| crystal | space group | case | method | remark | mean atomic volume [Å^3/atom] | observed |
|---|---|---|---|---|---|---|
| PbCl4 | I-42m | at 6 GPa | rVV10 | - | 23.9 | PbCl4 (C2/c) at ambient pressure: volume 30.40 Å³/atom (150 K, diffraction) |
| CsRbNa2Se2 | P4mm | - | PET-MAD-S 1.6 (machine-learned potential) | - | 32.3 | - |
| MgScNS | P4/mmm | - | HISS | - | 14.2 | - |
| WMoS4 | P-6m2 | +3% biaxial strain in the (0001) plane | GFN1-xTB (tight binding) | doubtful: it relaxed to a cell whose proportions differ from the given one's by over 8% | 18.2 | - |
| Ca4Sn2Te7Se | Pm | - | DFT (LDA) | - | 30.0 | - |
| TiAu4 | I4/mmm | - | DFT-HSE06 | doubtful: it relaxed to a cell whose proportions differ from the given one's by over 8% | 18.5 | - |
| Al2TeSe4 | I4/m | +2% biaxial strain in the (001) plane | DFT-PBEsol | - | 26.0 | - |
| Li2SiS3 | Cmc21 | at 6 GPa | r2SCAN+D3(BJ) | - | 17.1 | - |
| ScLiSSe | R3m | - | DFT-HSE06 | - | 21.2 | - |
| Ba3CaSe4 | P4/mmm | -1.5% uniaxial strain along [110] | DFT-PBEsol | - | 32.6 | - |
| alpha-cristobalite SiO2 | P41212 | - | DFT-r2SCAN | - | 14.3 | volume 14.27 Å³/atom (296 K, diffraction) |
| NbAg2Cu | P4/mmm | - | DFT-HSE06 | - | 17.1 | - |
| LuTi2Ga4 | I4/mmm | +2.4% uniaxial strain along [001] | HSE12+SOC | - | 17.4 | - |
| TiMo3 | Immm | - | PET-MAD-S 1.6 (machine-learned potential) | - | 15.7 | - |
| ZrNb3C3 | R3m | at 4.5 GPa | DFT-r2SCAN | - | 12.8 | - |
| Al3Ga2PAs4 | Imm2 | at 2 GPa | GFN1-xTB (tight binding) | - | 21.7 | - |
| AuAg4Sb | P2/m | - | DFT-r2SCAN | - | 18.7 | - |
| HfSnS4 | P-3m1 | +0.5% biaxial strain in the (0001) plane | r2SCAN+D3(BJ) | - | 22.7 | - |
| Ga6BAs7 | R3m | - | DFT-PBEsol | - | 21.4 | - |
| V5Ni | P2/m | - | DFT (LDA) | - | 12.1 | - |
| Ti2SiSb3 | P-4m2 | - | r2SCAN-L | - | 20.0 | - |
| ZrVI6 | P-31m | at 2 GPa | r2SCAN+D3(BJ) | not the ground state | 34.0 | - |
| MgRh3B | Pm-3m | - | DFT-r2SCAN | - | 13.5 | - |
| CuZr3N4 | I4/mmm | - | DFT-HSE06 | - | 11.6 | - |